Calculated properties

DFT (LDA) run on L12 FePt3 (Pm-3m) (remark: not the ground state) finished: near-Fermi-level density of states (DOS, window half-width ≈ 0.2 eV) = 1.289 states/eV per atom, mean carrier speed at the Fermi energy = 3.011 10⁵ m/s, spin polarization near the Fermi level = -41.55 %, maximum spin magnetic moment on a single atom = 2.984 Bohr magnetons, MCA energy (positive for easy-axis anisotropy) = 0.000 meV/atom, magnetocrystalline anisotropy energy density (positive for an easy axis) = 0.000 MJ/m³; vs expt.: ordered moment 3.3 μB (Cu3Au type, for Fe, 0 K, saturation moment); FePt3 (chemically disordered, Fm-3m): magnetic anisotropy constant 0.006 MJ/m³ (film, uniaxial Ku, disordered by ion irradiation)
hybrid DFT (HSE06) run on BaHfN2O8 (P-3) finished: theoretical direct band gap = 6.074 eV, direction-averaged hole mass mh (harmonic mean) = 1.820 mₑ
EAM (force field) run on WPt3 (R-3m) finished: bulk modulus = 219 GPa
DFT (r2SCAN) run on Si4CSn3 (Pmm2), ε_biax = -1% in the (001) plane finished: average volume per atom = 21.7 Å³/atom
DFT (LDA) run on HfVSn2S8 (P3m1) finished: near-Fermi-level density of states (DOS, window half-width ≈ 0.4 eV) = 0.258 states/eV per atom, spin polarization near the Fermi level = 72.62 %, maximum spin magnetic moment on a single atom = 1.081 Bohr magnetons
DFT (r2SCAN) run on SrAgSn (P-62m) finished: average volume per atom = 26.9 Å³/atom
hybrid DFT (HSE06) run on Ca4HgPb2 (R-3m) finished: average volume per atom = 32.6 Å³/atom
optB88-vdW run on Sc5Co4Ga (P4/mmm) finished: magnetic moment = 0.05 μ_B/atom
DFT (PBEsol) run on L10 FeNi (P4/mmm) finished: average volume per atom = 10.8 Å³/atom; vs expt.: volume 11.49 Å³/atom (diffraction)
hybrid DFT (HSE06) run on Zr3GeO8 (I-42m), at p = 1.5 GPa finished: ΔV/V = -0.672 %
rMS-RPBEl run on ordered Rb1.5Cs0.5AgBi (Pm) finished: average volume per atom = 44.6 Å³/atom
DFT (LDA) run on Sc2Fe9Ga (P4/mmm) finished: magnetic moment = 1.55 μ_B/atom
DFT (r2SCAN) run on BaFeS2O8 (P-3m1), +0.75% uniaxial strain along [0001] finished: magnetic moment = 0.33 μ_B/atom
PET-MAD-S 1.6 (machine-learned potential) run on HgMg7S6Se2 (P3m1) finished: C44 = 16.07 GPa, VRH Poisson's ratio = 0.346, polycrystalline longitudinal sound velocity = 5.048 km/s, isotropic aggregate VS = 2.451 km/s, θD^el = 284.2 K
DFT (PBEsol) run on CsGeS3 (P-1) finished: electron effective mass m* = 0.76 mₑ
DFT (PBEsol) run on SrAg3Ga2 (P6/mmm) finished: near-Fermi-level density of states (DOS, window half-width ≈ 0.2 eV) = 0.493 states/eV per atom